Chevrel-phase Mo3Te4
functional: r2SCAN meta-GGA
V/N: 26 Å³ per atom
experimental value: volume = 24.94 Å³/atom (293 K, diffraction)

PdCl3 (C2)
functional: r2SCAN+rVV10
magnetic moment: 0.0 μB per atom